CdZn(SeCN)4 (I-4) | DD-RSH-CAM with spin-orbit coupling | calculated excess of the least direct gap over the band gap by DD-RSH-CAM 0.27 eV
Cu2HfP2 (No. 164) | r2SCAN, intrinsic part, bands filled at 300 K | spin Hall conductivity in r2SCAN -90 ħ/e S/cm | spin Hall conductivity in r2SCAN with the spin along its own flow 42 ħ/e S/cm
Li3Ge2Cl7 (No. 2) | HSE06 | calculated least direct gap 4.25 eV
GaLa3O (No. 221) | PBEsol, Reuss's bound at 300 K | Reuss bulk modulus at 300 K by PBEsol 72 GPa
Al2TcMo2Si4 (No. 139) | PBEsol | density 6.21 g/cm³ | states at Fermi level 0.47 per eV per atom
Ba2Na2O (No. 72) | HSE06 | density 2.52 g/cm³
GaAu (No. 62) | r2SCAN, from the optical spectrum | plasma energy of the free electrons 6.31 eV
GaSeBr (P3m1) | a calculation of effective masses (r2SCAN on HSE06+D3's structure, without spin-orbit coupling) | mean hole mass 2.16 mₑ | density-of-states mass of the electrons 0.20 mₑ | electron mass in the lightest direction 0.16 mₑ | electron mass in the heaviest direction 0.35 mₑ | electrons' distance to the next band at their edge 3.51 eV | density-of-states mass of the holes 3.77 mₑ
Sr3KF6 (No. 166) | rev-vdW-DF2 | formation energy -3.61 eV/atom
SrLi2Ge2 (No. 139) | PBEsol | net magnetic moment 0.00 μB/atom
half-Heusler IrTiAs | r2SCAN | volume 17.1 Å³/atom
Pb3Hg3Y2 (No. 47) | r2SCAN | net magnetic moment 0.00 μB/atom
tribasic sodium phosphate (No. 62) | r2SCAN | volume 13.7 Å³/atom
SnRbIO6 (No. 149) | r2SCAN | density 4.60 g/cm³ | energy above competing phases 25 meV/atom | cohesive energy 3.63 eV/atom
Sr3N (No. 193) | rev-vdW-DF2 | density 3.19 g/cm³ | energy above competing phases 18 meV/atom | states at Fermi level 0.59 per eV per atom
BaMg3SiN4 (I41/a) | HSE06 | calculated band gap 3.58 eV; vs lab value: BaMg3SiN4 (P-1): band gap = 4.0 eV (approximate)
Li2ZnMo2N4 (R3m) | PBEsol | calculated least direct gap 0.99 eV
PdAu4 (I4/m) | r2SCAN | volume 16.9 Å³/atom
ZrHf2Sb (No. 82) | r2SCAN | volume 22.5 Å³/atom
HgAuRa2 (No. 225) | r2SCAN | net magnetic moment 0.00 μB/atom
SnAl2MgAs4 (No. 82) | r2SCAN | net magnetic moment 0.00 μB/atom
Al9Co2Ba (No. 191) | r2SCAN | phonon-limited resistivity at 300 K 14.5 μΩ cm; vs lab value: resistivity = 16 μΩ cm (hexagonal BaFe2Al9 type, single crystal, along c, 300 K, four-probe resistance)
antimony thiophosphate (No. 5) | r2SCAN+D4 | density 3.21 g/cm³ | energy above competing phases 69 meV/atom
pyrochlore samarium zirconate | r2SCAN | formation energy -3.77 eV/atom; vs lab value: formation enthalpy = -4130 kJ/mol (298 K)